## NiAs-type NbS (space group P63/mmc)
r2SCAN meta-GGA results
mean atomic volume: 15.6 Å³ per atom
experiment: volume = 15.42 Å³/atom (diffraction)

## LuCu6N8 (space group No. 225)
SevenNet-l3i5 (machine-learned potential) results
isotropic shear modulus μ (Hill approximation): 16.73 GPa
Young's modulus E in the Hill approximation: 48.25 GPa
C11: 150.1 GPa
C12: 133.2 GPa
C44: 26.33 GPa
νH: 0.442

## Al4B3P7 (space group Imm2)
TASK results
orientationally averaged effective hole mass (harmonic average): 0.319 m0

## Ru7Si2O12 (space group C2/c), on the lattice of Fe7Si2O12
r2SCAN meta-GGA results
remark: doubtful: the cells may be in different spin or electronic states, so their differences needn't come from the stated change
minimum optical phonon frequency ω_min at the Γ point (imaginary modes negative): -77.62 cm^-1

## BaPdSn2 (space group No. 63)
MS-PBEl results
D(E) averaged from about 0.2 eV below to about 0.2 eV above EF: 0.341 states/eV per atom

## ordered Sn0.2Ge0.8S0.6Te0.4 (space group No. 107)
HSE06 hybrid DFT results
theoretical lowest direct band-gap energy E_dir: 0.543 eV

## LiMg2La (space group No. 225)
SevenNet-0 (machine-learned potential) results
bulk elastic modulus: 30 GPa

## MgSn2As2 (space group No. 166)
r2SCAN meta-GGA results
bulk elastic modulus: 51 GPa

## Rb2SrSn2Te4 (space group No. 12)
r2SCAN meta-GGA results
me*: 0.26 m0

## Al7As4Sb3 (space group No. 146), +2.4% uniaxial strain along [0001], other dimensions held
MACE-MPA-0 (machine-learned potential) results
E_strained − E_unstrained: 5.246 meV/atom
longitudinal stress in uniaxial tension (+) or compression (−): 2.633 GPa

## MgLuCu2 (space group Amm2)
GGA-PBEsol results
bulk elastic modulus: 75 GPa

## TiCu2Ga5 (space group No. 139)
PET-OMat-S (machine-learned potential) results
C44: 31.32 GPa
νH: 0.342
longitudinal wave velocity of the polycrystalline aggregate: 4.337 km/s
shear sound speed (polycrystalline): 2.125 km/s
Debye temperature derived from elastic moduli: 289.1 K

## InCoS2 (space group No. 166), on the lattice of AuCoS2
GGA-PBEsol results
νH: 0.390

## ZnNi5 (space group Cmmm)
GGA-PBEsol results
mean atomic volume: 10.7 Å³ per atom

## Ba3MoO6 (space group No. 12)
GGA-PBEsol results
unit cell dimension a: 10.39 angstrom
b-axis length: 6.035 angstrom
cell parameter along the c axis: 6.267 angstrom
crystal density: 6.093 g cm⁻³
average distance from each atom to its closest neighbor: 2.134 angstrom
conventional-cell β: 123.1 deg

## NbVS2Se2 (space group No. 164)
rVV10 results
Young's modulus E in the Hill approximation: 66.08 GPa
C11: 122.7 GPa
C12: 22.97 GPa
C13: 17.16 GPa
C33: 51.24 GPa
C44: 14.14 GPa

## scheelite-type barium tungstate (space group No. 88), +4.5% shear strain between [001] and [110]
r2SCAN meta-GGA results
remark: doubtful
me*: 1.73 m0

## V2Ni (space group No. 139)
rMS-RPBEl results
D(E) averaged from about 0.2 eV below to about 0.2 eV above EF: 1.730 states/eV per atom
mean Fermi velocity ⟨vF⟩: 2.063 10⁵ m/s

## Li2InNiF8 (space group No. 65), at 9 GPa
HSE06 hybrid DFT results
maximum distance from Ni to its first-shell neighbors: 1.899 angstrom
(V − V0)/V0: -10.12 %

## TaCoNi2 (space group No. 38), +3% biaxial strain in the (001) plane, other dimensions held
WC results
D(E) averaged from about 0.2 eV below to about 0.2 eV above EF: 0.467 states/eV per atom

## Ba2PbTiO6 (space group No. 225), +1% biaxial strain in the (001) plane
vdW-DF-C09 results
theoretical lowest direct band-gap energy E_dir: 1.147 eV

## silver arsenate (Ag3AsO4) (space group No. 161), -0.5% uniaxial strain along [11-20]
r2SCAN meta-GGA results
E_strained − E_unstrained: 0.047 meV/atom
longitudinal stress in uniaxial tension (+) or compression (−): -0.137 GPa

## AgTlMnTe2 (space group F222)
PBEsol+DMFT results
largest persistent d-electron local moment in the paramagnet: 4.719 Bohr magnetons
max. d-shell μ_inst: 4.750 Bohr magnetons

## RuCu3Al8 (space group No. 21), +3.6% biaxial strain in the (010) plane, other dimensions held
GGA-PBEsol results
remark: doubtful
E_strained − E_unstrained: 26.43 meV/atom